Computed values

InAl2P3 [I-4m2]; PET-OMat-S (machine-learned potential); cell volume per atom 22.5 Å3/atom
GeN2Na2 [I4/mmm, no. 139], -1.5% biaxial strain in the (100) plane; CHGNet 0.3.0 (machine-learned potential); cell volume per atom 15.4 Å3/atom
Mo7Ta [P4/mmm, no. 123]; r²SCAN; cell volume per atom 15.9 Å3/atom
2H-tungsten disulfide, at 1.5 GPa; r2SCAN+D3(BJ); cell volume per atom 17.5 Å3/atom; vs lab value: WS2 (P63/mmc) at ambient pressure: volume = 17.68 Å³/atom (diffraction)
B2MoNb [Pmc2_1, no. 26]; SG4; cell volume per atom 10.7 Å3/atom
Y2SnAlC [P4/mmm]; vdW-DF2; cell volume per atom 21.6 Å3/atom
KTO (KTaO3) [Cmmm, no. 65]; LDA; cell volume per atom 12.8 Å3/atom; vs lab value: KTaO3 (Pm-3m): volume = 12.69 Å³/atom (298 K, diffraction)
BaCa2O4Zn [Cmmm, no. 65]; PBEsol+U; cell volume per atom 14.0 Å3/atom
As6BGaIn4 [Cm, no. 8]; r2SCANh+SOC; cell volume per atom 24.5 Å3/atom
AuPtTi [P4/nmm, no. 129]; HISS; cell volume per atom 15.9 Å3/atom
Ca4IrLa4Ru [I4/mmm, no. 139], -1% biaxial strain in the (001) plane; PET-OMat-S (machine-learned potential); cell volume per atom 36.3 Å3/atom
C5Zr6 [C2/m, no. 12]; N12; cell volume per atom 13.7 Å3/atom
NbTa4Mo [P3m1]; PET-OMat-S (machine-learned potential); cell volume per atom 17.8 Å3/atom
AuSbSn2 [R3m, no. 160]; GGA-PBEsol; cell volume per atom 25.8 Å3/atom
iron(III) oxide (Fe2O3) [R-3c, no. 167]; GGA-PBEsol; cell volume per atom 8.4 Å3/atom; vs lab value: volume = 10.06 Å³/atom (diffraction)
ordered Ta0.5Nb0.5Pd [P4/mmm, no. 123]; MACE-MPA-0 (machine-learned potential); cell volume per atom 16.3 Å3/atom